First-principles data

compound & space group & system & expt. & functional & remark & result \\
\hline
Ti4AlSnC2 & P-6m2 & - & - & r²SCAN & - & average volume per atom 14.4 Å3/atom \\
Sr2MgHg3 & Cm & - & - & MACE-MPA-0 (machine-learned potential) & - & shear modulus (VRH average) 12.25 GPa; E_VRH 31.66 GPa; polycrystalline Poisson's ratio ν (Hill average) 0.293; longitudinal wave velocity of the polycrystalline aggregate 2.365 km s⁻¹; transverse elastic wave velocity in the polycrystal 1.280 km s⁻¹; Debye temperature from elastic constants 137.4 K \\
RuCuCo & Pmm2 & - & - & PBEsol & - & average volume per atom 11.8 Å3/atom \\
SrNi₂Sn₂ & I4/mmm & - & - & r²SCAN & - & enthalpy of formation -0.39 eV/atom \\
Cs₂NaFeBr₆ & Fm3̄m & - & - & PET-OMat-S (machine-learned potential) & not the ground state & longitudinal wave velocity of the polycrystalline aggregate 2.670 km s⁻¹; transverse elastic wave velocity in the polycrystal 1.390 km s⁻¹; Debye temperature from elastic constants 142.5 K \\
Zn2SiO4-V & Imma & +3% biaxial strain in the (001) plane, other dimensions held & - & PBEsol & - & ΔE vs. the undeformed cell 21.68 meV atom⁻¹; direction-averaged in-plane stress σip (positive for tension) 10.96 GPa \\
NaCdCl3 & R-3 & on the lattice of NaCdBr3 & - & HLE17 & doubtful & direction-averaged hole mass mh (harmonic mean) 4.240 m_e \\
TiNiGe & P-62m & - & - & N12 & - & average volume per atom 13.4 Å3/atom \\
U₂NiHgSn₂ & P6̄m2 & - & - & PET-OMat-S (machine-learned potential) & - & softest optical mode frequency at q = 0 (negative if unstable) 36.74 cm^-1 \\
NbS & P63/mmc & started as wurtzite & NbS (P-6m2): volume 15.55 Å³/atom (diffraction) & GFN1-xTB (tight binding) & - & average volume per atom 21.0 Å3/atom \\
C3H5Cl5NNb & Pna21 & - & - & optB88-vdW & doubtful: it includes the strain energy of another functional's geometry & enthalpy of formation -0.69 eV/atom \\
indium monoantimonide & Cmcm & - & InSb (F-43m): volume 34.12 Å³/atom (diffraction) & PBEsol & - & average volume per atom 27.0 Å3/atom \\
K2Ag2TiS4 & P1 & - & - & MACE-MPA-0 (machine-learned potential) & - & transverse elastic wave velocity in the polycrystal 1.461 km s⁻¹; Debye temperature from elastic constants 161.9 K \\
GaAl₅P₄As₂ & Cm & +2% biaxial strain parallel to (001) & - & PBEsol & - & average volume per atom 21.7 Å3/atom \\
LaYFe₂CSi₂ & Cm & +2.4% [010] uniaxial strain, lateral dimensions fixed & - & WC & - & electronic DOS in a window of about ±0.2 eV centered on the Fermi energy 0.471 states/eV per atom \\
HfSn₂ZrSe₈ & P3m1 & - & - & r²SCAN+rVV10 & - & direction-averaged hole mass mh (harmonic mean) 0.309 m_e \\
SrLa₂PbO₆ & R3̄ & - & - & PBEsol & - & softest optical mode frequency at q = 0 (negative if unstable) 116.9 cm^-1; average high-frequency dielectric constant 4.647; polarization-averaged long-wavelength refractive index 2.156; double refraction (ne − no) -0.043 \\
SrMgSb & I4/mmm & - & - & MACE-MPA-0 (machine-learned potential) & - & softest optical mode frequency at q = 0 (negative if unstable) 59.54 cm^-1 \\
tungsten sulfide tetrabromide & P1̄ & at a pressure of 2 GPa & - & LDA & - & conduction-band effective mass 2.10 m_e \\
Ti₆P₃Se₄S₂ & C2/m & - & - & BEEF-vdW & - & average volume per atom 19.6 Å3/atom \\
Pd2AuTe6 & P-31m & - & - & r²SCAN & - & average volume per atom 25.4 Å3/atom \\
PbSiGe₂ & Amm2 & +0.8% uniaxial deformation along [100] & - & OFR2 & - & electronic DOS in a window of about ±0.2 eV centered on the Fermi energy 0.070 states/eV per atom \\
KAgO₂ & Pmmm & -2% biaxial strain parallel to (001) & - & AM05 & - & direction-averaged hole mass mh (harmonic mean) 1.665 m_e; ΔE vs. the undeformed cell 4.947 meV atom⁻¹; direction-averaged in-plane stress σip (positive for tension) -2.518 GPa \\
molybdenum(VI) fluoride & P3̄1m & at a pressure of 1.5 GPa & - & rev-vdW-DF2 & - & computed bandgap energy 3.96 eV \\